DFT results

At the r2SCAN+rVV10 level, W₂Mo₃N₅ [P6̄m2] (+1.6% strain applied along the [0001] axis) (remark: doubtful: it includes the strain energy of another functional's geometry) shows an energy difference ΔE with respect to the unstrained lattice of 7.652 meV atom⁻¹.
At the SevenNet-l3i5 (machine-learned potential) level, In2Sb2AlP5 [Cm] (remark: doubtful: it relaxed to a cell whose proportions differ from the given one's by over 8%; without LO-TO splitting) shows a highest phonon wavenumber at q = 0 (without LO–TO splitting) of 413 cm-1.
At the PBEsol level, zinc-blende AlP [F4̄3m] shows an orientationally averaged electronic relative permittivity ε_r,∞ of 8.326, an isotropically averaged refractive index n(λ → ∞) of 2.885 and a linear birefringence (e-ray index minus o-ray index) of 0.000. As measured, AlP (F-43m) has an electronic permittivity of 7.54 and a refractive index of 3 (zincblende, 300 K).
At the r2SCAN level, Fe₃Ir₄In [Pmmm] (remark: doubtful: it includes the strain energy of another functional's geometry) shows an E_f of -0.09 eV/atom.
According to PBEsol, BaSrZr₂Te₆ [P6̄m2] has a D(E) averaged from about 0.2 eV below to about 0.2 eV above E_F of 0.426 states/eV per atom.
According to MACE-MPA-0 (machine-learned potential), 51R-SiC ((0001) plane strained biaxially by +1%) has an average volume per atom of 10.8 Å³ per atom. Measurements on unstrained SiC (51-layer polytype, R3m) find a volume of 10.34 Å³/atom (diffraction).
According to PBEsol, C54 TiSi2 [Fddd] (+3.6% biaxial strain in the (001) plane) has a calculated band gap of 0.00 eV. Experimentally, unstrained TiSi2 (face-centred orthorhombic, Fddd) has a band gap of 0 eV (a metal, no gap).
According to PET-OMat-S (machine-learned potential), Nb₂CrSi₆ [C222] has a lowest ω_opt(Γ) (< 0 if imaginary) of 154.7 cm-1.
At the AM05 level, Hf₅N₅O₂ [C2/m] shows a D(E) averaged from about 0.4 eV below to about 0.4 eV above E_F of 0.121 states/eV per atom.
At the PBEsol level, CoNi₂Cu [I4̄m2] shows an E_f of 0.07 eV/atom.
According to PBEsol, Cs₂Cu₂TiSe₄ [P4₂/mcm] (at 1 GPa) has an a of 5.738 Å, a c-axis length of 14.04 Å, a theoretical density of 5.438 g/cm3, a mean nearest-neighbour (NN) spacing of 2.668 Å, a shortest Cs–neighbor distance in the first coordination shell of 3.586 Å and a longest Cs–X distance (X = first-shell neighbor) of 4.184 Å. Measurements on Cs2Cu2TiSe4 (P42/mcm) at ambient pressure find a = 5.852 Å (153 K, X-ray diffraction).
At the LDA level, L21 Co₂FeIn (remark: doubtful) shows a D(E) averaged from about 0.2 eV below to about 0.2 eV above E_F of 0.400 states/eV per atom and a spin polarisation near the Fermi level of 9.64 %.
At the PBEsol level, Li₄Au₂GaPb [R3m] ((101̄0) plane strained biaxially by -3%) shows a D(E) averaged from about 0.2 eV below to about 0.2 eV above E_F of 0.280 states/eV per atom.
At the PBEsol level, CaZrPd₄Bi₂ [R3̄m] ((0001) plane strained biaxially by +1%) shows a D(E) averaged from about 0.2 eV below to about 0.2 eV above E_F of 0.262 states/eV per atom, an energy difference ΔE with respect to the unstrained lattice of 2.313 meV atom⁻¹ and an avg. in-plane stress (+ = tension) of 1.820 GPa.
According to r2SCAN+D3(BJ), RuO4 [C2/c] has an effective mass of electrons of 2.37 m0.
According to r2SCAN, defect pyrochlore AgTaO₃ ((110) plane strained biaxially by +1.2%) has an energy difference ΔE with respect to the unstrained lattice of 3.332 meV atom⁻¹ and an avg. in-plane stress (+ = tension) of 3.125 GPa.
At the PBEsol level, SrHfO3 [P4/mbm] (-1.5% biaxial strain in the (110) plane) (remark: doubtful) shows an energy difference ΔE with respect to the unstrained lattice of 7.932 meV atom⁻¹.
According to PBE, GaAl₃S₆ [R3] ((0001) plane strained biaxially by +1.6%) has an energy difference ΔE with respect to the unstrained lattice of 5.427 meV atom⁻¹ and an avg. in-plane stress (+ = tension) of 3.083 GPa.
At the MACE-MPA-0 (machine-learned potential) level, BaMnPAs [I4/mmm] (at 1 GPa) shows an average volume per atom of 21.6 Å³ per atom.
At the MACE-MPA-0 (machine-learned potential) level, Hf₃Si₃N₈ [P6̄] shows a lowest ω_opt(Γ) (< 0 if imaginary) of -151.1 cm-1.
At the PBE+D3(BJ) level, W₂MoReTe₈ [Pm] ((001) plane strained biaxially by -1.6%) shows a longest W–X distance (X = first-shell neighbor) of 2.845 Å and a strain along the (001) plane normal of 2.140 %.
At the rev-vdW-DF2 level, MoSeTe [P6̄m2] ((0001) plane strained biaxially by -2%) shows an energy difference ΔE with respect to the unstrained lattice of 11.11 meV atom⁻¹ and an avg. in-plane stress (+ = tension) of -3.920 GPa.
At the GLLB-SC level, SnSi₃Se₈ [P4̄] (remark: doubtful) shows a hole effective mass m_h* harmonically averaged over directions of 0.555 m0.
At the PET-OMat-S (machine-learned potential) level, TaSi₅C₅Sn [P3m1] (remark: without LO-TO splitting) shows a highest phonon wavenumber at q = 0 (without LO–TO splitting) of 914 cm-1.